First-principles data

Within PBE, Pr2Co2SiS8 [Cmc2_1, No. 36] is found to have a cell parameter a of 17.55 Å, a b-axis length of 5.663 Å and a lattice parameter c of 10.71 Å. Within PBEsol, NaAgBi2O6 [R3, No. 146] (P = 2 GPa) is found to have a cell parameter a of 5.698 Å, a lattice parameter c of 14.18 Å, a mass per unit volume of 8.056 g/cm^3, a mean nearest-neighbor separation of 2.138 Å and an average Bi-site bond length (6 nearest neighbors) of 2.135 Å. LiBS2 [R3m] was studied in PBE, where its cell parameter a equals 3.377 Å, its lattice parameter c equals 18.74 Å, its mass per unit volume equals 2.204 g/cm^3 and its mean nearest-neighbor separation equals 1.976 Å. Within PBE, Hf5Zr2N7 [C2/m, No. 12] (biaxial ε_∥ = +1%, (010) plane) is found to have a cell parameter a of 14.19 Å, a b-axis length of 3.201 Å, a lattice parameter c of 7.977 Å, a mass per unit volume of 11.59 g/cm^3, a mean nearest-neighbor separation of 2.271 Å and a shortest Hf–neighbor distance in the first coordination shell of 2.251 Å. Ba2OBr2 [Cmmm] was studied in PBE, where its cell parameter a equals 5.633 Å, its b-axis length equals 14.87 Å, its lattice parameter c equals 3.750 Å, its mass per unit volume equals 4.763 g/cm^3 and its mean nearest-neighbor separation equals 2.936 Å. HfZrTi2N2 [P21] (-2.4% biaxial strain in the (010) plane) was studied in PBE, where its cell parameter a equals 5.090 Å, its b-axis length equals 5.312 Å, its lattice parameter c equals 6.176 Å, its mass per unit volume equals 7.826 g/cm^3, its mean nearest-neighbor separation equals 2.123 Å and its shortest Hf–neighbor distance in the first coordination shell equals 2.209 Å. ordered Mg0.5Zn0.5O [R-3m, No. 166] (biaxial ε_∥ = -2%, (0001) plane) was studied in PBE, where its cell parameter a equals 2.981 Å, its lattice parameter c equals 14.98 Å, its mass per unit volume equals 5.258 g/cm^3, its mean nearest-neighbor separation equals 2.113 Å, its shortest Mg–neighbor distance in the first coordination shell equals 2.099 Å and its largest Mg–ligand distance in the first coordination shell equals 2.099 Å. Within PBE, ordered Ba0.5Sr0.5Fe2Se3 [Amm2, No. 38] (ferromagnetic) is found to have a cell parameter a of 5.348 Å, a b-axis length of 9.085 Å, a lattice parameter c of 12.14 Å, a mass per unit volume of 5.194 g/cm^3 and a mean nearest-neighbor separation of 2.578 Å. Within PBEsol, Ga2B4N3P3 [Cm, No. 8] is found to have a cell parameter a of 11.52 Å, a b-axis length of 3.043 Å, a lattice parameter c of 7.545 Å, a mass per unit volume of 4.152 g/cm^3, a mean nearest-neighbor separation of 1.766 Å and a β angle of the conventional unit cell of 106.1 deg. Within PBE, NaTiSi2O6 [C2/c] (+1.5% uniaxial strain along [100]) is found to have a cell parameter a of 10.08 Å, a b-axis length of 8.778 Å, a lattice parameter c of 5.318 Å, a mass per unit volume of 3.285 g/cm^3, a mean nearest-neighbor separation of 1.748 Å and a shortest Ti–neighbor distance in the first coordination shell of 1.996 Å. Measurements on NaTiSi2O6 (C2/c) find a = 9.692, b = 8.874, c = 5.301 Å (single crystal, single-crystal X-ray diffraction, on the paper's own axes). WMoSi4 [C2/m] (-3% uniaxial strain along [001]) was studied in PBEsol, where its cell parameter a equals 8.445 Å, its b-axis length equals 3.225 Å, its lattice parameter c equals 6.204 Å, its mass per unit volume equals 8.287 g/cm^3, its mean nearest-neighbor separation equals 2.585 Å and its shortest Mo–neighbor distance in the first coordination shell equals 2.584 Å. ordered Sn0.5Ge1.5SiN4 [Imm2, No. 44] (biaxial ε_∥ = -2%, (001) plane) was studied in PBEsol, where its cell parameter a equals 5.680 Å, its b-axis length equals 5.721 Å, its lattice parameter c equals 8.397 Å, its mass per unit volume equals 6.144 g/cm^3, its mean nearest-neighbor separation equals 1.907 Å and its shortest Si–neighbor distance in the first coordination shell equals 1.878 Å. Within PBE, ordered Hf0.5Zr0.5O2 [Pc, No. 7] (uniaxial strain ∥ [001]: +1%) is found to have a cell parameter a of 5.098 Å, a b-axis length of 5.061 Å, a lattice parameter c of 5.348 Å, a mass per unit volume of 8.032 g/cm^3, a mean nearest-neighbor separation of 2.069 Å and a shortest Hf–neighbor distance in the first coordination shell of 2.042 Å. Mn2CoAgSb2 [R3m] was studied in PBE, where its cell parameter a equals 4.294 Å, its lattice parameter c equals 21.58 Å, its mass per unit volume equals 7.520 g/cm^3, its mean nearest-neighbor separation equals 2.538 Å, its shortest Ag–neighbor distance in the first coordination shell equals 2.706 Å and its largest Ag–ligand distance in the first coordination shell equals 2.859 Å. cubic BAs [F-43m] (at 3 GPa) was studied in PBEsol, where its cell parameter a equals 4.744 Å, its mass per unit volume equals 5.333 g/cm^3, its mean nearest-neighbor separation equals 2.054 Å and its average B-site bond length (4 nearest neighbors) equals 2.054 Å. Experiment gives BAs (zinc blende, F-43m) at ambient pressure a = 4.774 Å (single crystal, 100 K, single-crystal XRD). Experiment gives BAs (zincblende, F-43m) at ambient pressure a density of 5.22 g/cm³ (300 K). Within PBE, Sn6P3I2Cl [C2/m, No. 12] (P = 0.5 GPa) is found to have a cell parameter a of 7.248 Å, a b-axis length of 12.58 Å, a lattice parameter c of 7.911 Å, a mass per unit volume of 5.293 g/cm^3, a mean nearest-neighbor separation of 2.950 Å and an average P-site bond length (6 nearest neighbors) of 2.837 Å.